## post-perovskite Fe2O3 (Cmcm), (011) surface, ending in O over O and O, from the bulk band edges
r2SCAN+U results
VBM depth below vacuum: 7.0 eV
lab value: Fe2O3 (hematite (alpha, corundum type), R-3c): ionisation energy 6.6 eV (film, photoelectron spectroscopy)

## SrS3 (Aea2), (011) surface, ending in Sr over 2 S, from the bulk band edges
r2SCAN+rVV10 results
VBM depth below vacuum: 4.2 eV